Computed values

| formula | symmetry | system | method | remark | result | experiment |
|---|---|---|---|---|---|---|
| Co₃CuAl₄ | P4/mmm, no. 123 | neutral missing aluminum atom (13-fold site), 32-atom cell | WC | - | electronic density of states near the Fermi level (within about 0.4 eV) 0.447 states/eV per atom | - |
| WNi₄ | C2/m, no. 12 | substitutional gold on the nickel site, 1 in 24 | DFT-HSE06 | - | electronic density of states near the Fermi level (within about 0.4 eV) 0.503 states/eV per atom | - |
| MnFe | P-3m1 | - | PBEsol+SOC | - | electronic density of states near the Fermi level (within about 0.4 eV) 1.163 states/eV per atom; ΔH_mix from the P6/mmm end members Fe and Mn -41.91 meV per atom | - |
| Sn2PtS4Se2 | - | sheet | r2SCAN+SOC | doubtful | IP 6.3 eV | - |
| Ba2PN3 | P-1 | (001) surface, 12.5 Å film | DFT-r2SCAN | - | IP 3.2 eV | - |
| (110)-oriented LaYAgCu surface | P4mm, no. 99 | 5.0 Å film | HISS | - | vacuum work function 3.0 eV | - |
| Ba₂Pt₂Al₃ | C2/m, no. 12 | - | r2SCAN+SOC | - | electronic density of states near the Fermi level (within about 0.4 eV) 0.510 states/eV per atom | - |
| (110)-oriented Sc₂TiZn₃ surface | P4/mmm, no. 123 | 6.9 Å film | DFT-r2SCAN | - | mean NN distance 2.735 Å; distance between the top and bottom atomic planes of the slab 4.847 Å; separation of the closest pair of atoms 2.615 Å | - |
| LaCuO3 | R-3c | Ca substituting for La, 1 in 8 | HSEsol | - | electronic density of states near the Fermi level (within about 0.4 eV) 0.157 states/eV per atom | - |
| Cd5SSe2Te2 | Cm | P substituting for Se (site 1 of 2), 1 in 6 | DFT-r2SCAN | - | cell length a 14.67 Å; b-axis lattice constant 4.360 Å; c-axis length 10.85 Å; average distance from the dopant site to its 4 nearest neighbors 2.497 Å; volumetric strain based on volume per atom -0.924 % | - |
| PuOsB4 | Cmmm | Cu substituting for Os, 1 in 4 | DFT-HSE06 | not the ground state | electronic density of states near the Fermi level (within about 0.4 eV) 0.136 states/eV per atom; electron spin polarization in an energy window around EF 35.01 %; M_tot per cell 18.94 μ_B; maximum spin magnetic moment on a single atom 4.387 μ_B | - |
| MoSSe | R3m, no. 160 | two-dimensional crystal, 4 layers | HISS | doubtful | IP 5.1 eV | - |
| Li₂TlI₂Cl | I4̄2m, no. 121 | - | HISS | - | calculated VBM–CBM gap 3.9 eV | - |
| InGa4P4As | R3m | - | PET-OMat-S+D3(BJ) (machine-learned potential) | - | min. optical phonon freq. at Γ (imag. as negative) 42.45 1/cm | - |
| (010)-oriented CaBi₂O₄ surface | Fdd2, no. 43 | 14.9 Å film | DFT-r2SCAN | - | IP 4.8 eV | - |
| B-Ta₂O₅ | - | substitutional iridium on the tantalum site, 1 in 8 | HLE16 | - | M_tot per cell 2.001 μ_B; maximum spin magnetic moment on a single atom 0.932 μ_B | - |
| ordered In₀.₇₅Ga₀.₂₅Se | Cm, no. 8 | two-dimensional crystal, 1 layer | r2SCAN+rVV10 | doubtful | hole effective mass mh* harmonically averaged over directions 5.462 mₑ | - |
| Cs3H2F | I4/mmm | (100) surface, 8.7 Å film | HLE17 | - | IP 4.0 eV | - |
| SrGeF₆ | R3̄, no. 148 | - | DFT-PBEsol | - | cell length a 5.655 Å; c-axis length 14.57 Å | - |
| triclinic BiNbO₄ | - | substitutional gold on the niobium site (site 1 of 2), 1 in 4 | optB88-vdW | doubtful: it includes the strain energy of another functional's geometry | substitutional energy 10.4 eV | - |
| CdPb₃S₄ | Pm3̄m, no. 221 | - | DFT-HSE06 | doubtful: it includes the strain energy of another functional's geometry | PbS–CdS mixing energy (Fm3̄m endmembers as reference) 55.66 meV per atom | - |
| ZnTe | R3̄m, no. 166 | - | PET-MAD-S 1.6+D3(BJ) (machine-learned potential) | - | average volume per atom 27 Å³ per atom | ZnTe (F-43m): volume 28.08 Å³/atom (diffraction) |
| rhombohedral BiI₃ | - | - | rVV10 | - | C44 7.20 GPa; polycrystalline Poisson's ratio ν (Hill average) 0.285 | - |
| MnIrPt₂ | P4/mmm, no. 123 | neutral manganese on the iridium site, 32-atom cell, from the pure elements | SevenNet-0 (machine-learned potential) | - | E_f -0.2 eV | - |
| dolomite-type MnB₂SnO₆ | - | - | DFT-HSE06 | - | calculated largest energy gap near the Fermi level 4.096 eV; calculated gap between the highest occupied and lowest unoccupied levels 4.096 eV; maximum spin magnetic moment on a single atom 4.513 μ_B | - |
| BaH4O2Br2 | C2/c | (001) surface, 7.6 Å film | DFT-HSE06 | - | EA 1.6 eV | - |
| Rb2VF2Br4 | I4/mmm | - | DFT-HSE06 | - | calculated VBM–CBM gap 2.6 eV | - |
| Hf₄CuZn | P4/mcc, no. 124 | - | DFT-PBEsol | - | min. optical phonon freq. at Γ (imag. as negative) 65.12 1/cm | - |
| BaPdZn2 | Cmcm | - | MACE-MPA-0 (machine-learned potential) | - | E_form -0.4 eV atom⁻¹ | - |
| (0001)-oriented NiGeO₃ surface | R3̄, no. 148 | 9.1 Å film | DFT-PBEsol | - | net magnetic moment μ 0.4 μB per atom | - |
| HfAgGe2 | P4/nmm | (100) surface, 5.8 Å film | r2SCAN+SOC | - | calculated VBM–CBM gap 0.0 eV | - |
| Sr₂UNiO₆ | Fm3̄m, no. 225 | - | DFT-HSE06 | - | E_form -2.9 eV atom⁻¹ | - |